Computed values

1. LiInSSe [I212121]: HSE06 computed energy band gap 2.93 eV
2. ScSb [P63/mmc], at 2 GPa: r2SCAN mean atomic volume 25.3 A^3/atom; vs experiment: ScSb (Fm-3m) at ambient pressure: volume 24.87 Å³/atom (diffraction)
3. ordered Ba0.5Ca0.5F2 [Cmcm]: r2SCAN mean atomic volume 18.7 A^3/atom
4. AgAl5 intermetallic [P-1]: EAM (force field) VRH shear modulus G 27.21 GPa, E_Hill 74.20 GPa, Poisson's ratio νH in the Hill approximation 0.364, longitudinal wave velocity of the polycrystalline aggregate 5.611 km s⁻¹, transverse sound velocity vt of the polycrystalline aggregate 2.596 km s⁻¹, Debye temperature from elastic constants 341.0 K